Calculated properties

We ran r2SCANh on MnIn7As8S32 (space group I-4) (remark: the magnetic order is undecided) and found that its maximum magnetic moment on an individual atom is 3.75 μB and its magnetisation μ0M is 0.04 T.

When Dy2TeS2 (space group Immm, #71) is calculated with r2SCAN, without spin-orbit coupling, over all directions, the effective mass of electrons is 0.43 m₀.

When a (01-1) slab of WZr7Sr8O24 (space group P-1, #2) is calculated with r2SCAN, the surface formation energy is 1.43 J/m².

When the (041) surface of Mg2MnPd5 (space group Pbam) is calculated with r2SCAN (remark: on (041), S next to Mg, Mn and Pd, H to Mn and Pd), the dissociative chemisorption energy of H2S with fragments on neighbouring sites at the r²SCAN level is -1.32 eV.

We ran r2SCAN on the (101) surface of LuTi2Ga4 (space group I4/mmm) and found that its Ead of Cl using r²SCAN is -1.56 eV.

When a neutral O vacancy in Ag3SbO4 (space group P4122) (O-rich) is calculated with HSE06, the formation energy is 1.90 eV.

When Cu2GdO4 (space group C2/c, #15) is calculated with r2SCAN, the bulk modulus is 171 GPa.

When ordered Mg0.75Cd0.25Se (space group P-43m, #215) is calculated with G0W0 with spin-orbit coupling, the calculated bandgap is 3.67 eV.

We ran r2SCAN on Al2Cu4Ca (space group I4/mmm, #139) and found that its D_calc is 5.55 g/cc, its ΔE vs. competing phases is 30 meV per atom, its cohesive energy (E_coh) is 3.80 eV per atom and its N(EF) is 0.30 per eV per atom.

When chalcopyrite MgSiP2 (space group I-42d, #122) (start: r²SCAN) is calculated with G₀W₀@r2SCAN, the lowest direct r2SCAN+G0W0 bandgap is 2.34 eV and the difference between the direct and fundamental band gaps (G0W0 from r2SCAN) is 0.00 eV. Measurements on MgSiP2 (I-42d) find a band gap of 2.34 eV (chalcopyrite, UV-vis-NIR transmittance).

When Tc6Sc4Si8C (space group P1, #1) (NM calculation) is calculated with r2SCAN, the calculated bandgap is 0.00 eV.

When farringtonite Mg3P2O8 is calculated with r2SCAN, the volume per atom is 12.1 Å3/atom. Experimentally, it has a volume of 12.18 Å³/atom (diffraction).

We ran r2SCAN on Sc2SiSe (space group I4_1/amd, #141) and found that its E_form is -1.32 eV per atom.

We ran r2SCAN on GaZr4N2 (space group Cmcm, #63) and found that its electron mean free path–resistivity product λρ_0 is 21.6 10⁻¹⁶ Ω m², its minimum ρλ over the transport axes is 11.3 10⁻¹⁶ Ω m², its resistivity × electron MFP, worst axis is 40.6 10⁻¹⁶ Ω m² and its degree of current spin polarization (negative when minority-spin dominated) is 0.00 %.

When Mg5TeSe4 (space group I-4m2) is calculated with an optimally tuned hybrid (PBE-based), the tuned short-range Fock exchange fraction α is 44.5 % and the second central moment of the Wannier function used in the tuning procedure is 2.74 Å².

We ran r2SCAN on WCaBa2O6 (space group I4/m, #87) and found that its D_calc is 6.66 g/cc, its ΔE vs. competing phases is -69 meV per atom and its cohesive energy (E_coh) is 6.19 eV per atom.

We ran G0W0 with spin-orbit coupling on BiAuO2 (space group P21/m) and found that its calculated bandgap is 1.77 eV.

We ran r2SCAN, harmonic on ZrScN2 (space group P4/mmm, #123) and found that its frequency of the lowest-lying optic mode at the Brillouin-zone centre (r²SCAN, imaginary taken as negative) is 246 cm^-1, its maximum Γ-point phonon frequency ω_max (r²SCAN, no non-analytic term correction) is 502 cm^-1, its lowest cell-doubling phonon frequency (r2SCAN, negative if imaginary) is 152 cm^-1, its wavenumber of the largest imaginary mode at the r²SCAN level (written as negative, 0 if absent) is 0 cm^-1, its highest r2SCAN phonon frequency is 589 cm^-1 and its ⟨ωph⟩ (r2SCAN) is 364 cm^-1.

When Ti5S8 (space group C2/m, #12) is calculated with r2SCAN, the bulk modulus is 73 GPa.

When Nb2MgO6 (space group Pbcn, #60) is calculated with HSE06, the calculated minimum direct band gap is 5.20 eV. Experiment gives Nb2MgO6 (Pbcn) an optical gap of 4.2 eV (single crystal, 15 K, optical absorption edge).

When SnGa2Te (space group I-42d, #122) is calculated with G₀W₀@r2SCAN, the calculated G0W0 band gap is 0.65 eV.

We ran r2SCAN on a (311) slab of Al4InAgSe8 (space group F-43m, #216) and found that its surface formation energy is 0.41 J/m².

We ran RPBE on a (110) slab of Ga4ZnNi (space group I4/mcm, #140) (remark: relaxed again to a volume 8% larger than its try's) and found that its ΔE_CO* (RPBE) is -0.74 eV, its ΔE_COOH* (RPBE) is -0.28 eV and its E_ads(CO) − E_ads(COOH) (RPBE) is -0.46 eV.

When CrV8 (space group I4/mmm, #139) is calculated with r2SCAN, the magnetization M is 0.00 μB per atom.

When TbB3O6 (space group Pbcn) is calculated with r2SCAN (remark: 4f moments left out), the magnetization M is 0.00 μB per atom.

When VSnO4 (space group Cmmm, #65) is calculated with HSE06 (on a learned potential's structures, which DFT didn't relax again where its forces were small, with any size correction from that potential's own relaxations, and in HSE06's lattice) (remark: here with no correction for the supercell's size), the HSE06 diffusion barrier for interstitial copper along the most favourable path is 0.359 eV.

When a (120) slab of Ti3Zr2Ge4 (space group Pnma, #62) is calculated with r2SCAN, the work function Φ is 3.95 eV.

When K3YV2O8 (space group P-3m1) is calculated with HSE06, the calculated bandgap is 4.98 eV.

When beta-Ca3N2 is calculated with GW (G₀W₀@r2SCAN), the calculated bandgap is 1.89 eV. Experimentally, Ca3N2 (α, anti-bixbyite, Ia-3) has a band gap of 1.55 eV.

When the (110) surface of CsCl-type YSb (space group Pm-3m) is calculated with r2SCAN+rVV10 (remark: perhaps lowered by a distortion), the surface formation energy is 0.67 J/m².

We ran r2SCAN on a (221) slab of FeGd3O6 (space group Cmc2_1, #36) (remark: may be polar) and found that its surface formation energy is 1.11 J/m².

We ran vdW-DF3-opt2 on Nb3Te2 (space group I4/mmm, #139) and found that its E_form is -0.34 eV per atom.